Calculated properties

Compound & Symmetry & Case & Theory & Result & experimental value \\
\hline
hexagonal ReSSe & P63mc, no. 186 & - & PBE+D3(BJ) & average DOS within approximately ±0.2 eV of the Fermi level 0.731 states/eV per atom; isotropic shear modulus μ (Hill approximation) 33.45 GPa; VRH-averaged elastic modulus E 83.57 GPa; c11 141.6 GPa; c12 10.08 GPa; c13 36.95 GPa & - \\
BaSrTi2O6 & P4/mmm & +3% uniaxial strain along [001] & PBEsol & computed lowest direct bandgap 1.955 eV & BaSrTi2O6 (alloy, Pm-3m): smallest direct gap 3.96 eV (film, optical transmittance) \\
In2NSb & R3m & +1.5% uniaxial strain along [11-20] & PBE & computed bandgap energy 0.0 eV & - \\
orthorhombic Ta2VRu3Si3 & Amm2, no. 38 & - & SevenNet-0 (machine-learned potential) & isotropic shear modulus μ (Hill approximation) 42.67 GPa; VRH-averaged elastic modulus E 120.1 GPa & - \\